Calculated properties

InGaN2 (space group R-3m, #166); DFT (LDA); computed smallest direct gap: 0.632 eV; vs measured: In0.5Ga0.5N (alloy, wurtzite, P63mc): band gap = 1.75 eV (film, 295 K, optical absorption)